C6H9N2O5P (Cc): calculated and measured properties

### Volume
| source | value | notes |
|---|---|---|
| r2SCAN+rVV10 | 9.41 Å³/atom | calculated |
| lab | 9.93 Å³/atom | 293 K, diffraction |